DFT results

1. AuCa2CuO4 in P4/mmm: hybrid DFT (HSE06) lowest optical phonon frequency at Γ (imaginary shown as negative) -114.4 cm-1
2. MgTe6Zn5 in P3m1, +1.6% biaxial strain in the (10-10) plane: DFT (r2SCAN) lowest optical phonon frequency at Γ (imaginary shown as negative) 24.06 cm-1, mean clamped-ion dielectric constant 7.285, static refractive index n(0) averaged over directions 2.699
3. Ac3Cs2KTe6 in C2/m: DFT-PBEsol (remark: doubtful) electron effective mass m* 0.48 mₑ
4. ClFO6Sc2Se2 in Pm: DFT (r2SCAN) volume per atom 16.7 Å3/atom
5. ordered Ba0.5Sr0.5Cu2O3 in C2/m: hybrid DFT (HSE06) bulk modulus K 97 GPa
6. alpha-O in C2/m, at 6 GPa: HSE06+D3 (remark: without LO-TO splitting) highest Γ-point phonon frequency 1756 cm-1
7. Fe3Ga in Immm, +2% uniaxial strain along [010], other dimensions held: PBEsol+SOC density of states within about 0.2 eV of the Fermi energy 0.660 states/eV per atom, largest local spin magnetic moment μ_spin 2.374 μB, largest orbital moment magnitude on any atom 0.075 μB; vs expt.: unstrained Fe3Ga (Fm-3m): ordered moment 1.5 μB (for Fe, 298 K, site A)
8. Ag2HfPt in I4/mmm: HISS density of states within about 0.2 eV of the Fermi energy 0.264 states/eV per atom, average band velocity magnitude at EF 6.855 10⁵ m/s
9. Ca2IP in P-3m1: DFT-PBEsol lowest optical phonon frequency at Γ (imaginary shown as negative) 17.83 cm-1, mean clamped-ion dielectric constant 6.204, static refractive index n(0) averaged over directions 2.491
10. ordered AlP0.8As0.2 in Imm2: hybrid DFT (HSE06) calculated minimum direct band gap 2.165 eV
11. ordered Ga0.5Al0.5As in P3m1: DFT (LDA) calculated minimum direct band gap 0.710 eV
12. hexagonal SZn: r2SCANh calculated band gap Eg 3.46 eV; vs expt.: band gap 3.91 eV (2H, 2 K, gap at Gamma)
13. BN3Sr3 in P4/mmm, on the lattice of Ca3BN3: DFT (r2SCAN) average nearest-neighbor distance ⟨dNN⟩ 1.929 Å, mean first-shell distance ⟨R⟩ for the Sr site 2.520 Å
14. Al3Co4Fe in P4/mmm: DFT-PBEsol calculated band gap Eg 0.00 eV
15. Pd3Pt4Si in I4/mmm: DFT (LDA) density of states within about 0.2 eV of the Fermi energy 1.015 states/eV per atom
16. Br2I4Li5Na in Cmmm: DFT-PBEsol (remark: doubtful) harmonic mean of the directional hole effective masses 0.873 mₑ
17. Hf2N2Se in Immm: DSH calculated minimum direct band gap 3.211 eV
18. Hg2MgSTe2 in Cm: DFT (r2SCAN) mass density 6.301 g/cc, average nearest-neighbor distance ⟨dNN⟩ 2.612 Å, unit-cell edge length a 14.75 Å, b-axis length 4.491 Å, unit-cell edge length c 6.242 Å, cell angle beta (conventional cell) 114.8 °
19. SnHfV2S8 in P2/m: rVV10 volume per atom 20.6 Å3/atom
20. Lu3InS in Pm-3m: optB86b-vdW density of states within about 0.2 eV of the Fermi energy 0.466 states/eV per atom
21. CsIO6Si in P312: mBEEF formation energy -1.62 eV/atom
22. zinc-blende CdSe in F-43m, +3% uniaxial strain along [110]: N12 volume per atom 28.7 Å3/atom; vs expt.: unstrained CdSe (P63mc): volume 28.05 Å³/atom (diffraction)
23. CaGeK2O4 in I-4: DD-r2SCANH calculated band gap Eg 7.22 eV
24. CoGaScZn in F-43m: vdW-DF3-opt1 lowest optical phonon frequency at Γ (imaginary shown as negative) 103.5 cm-1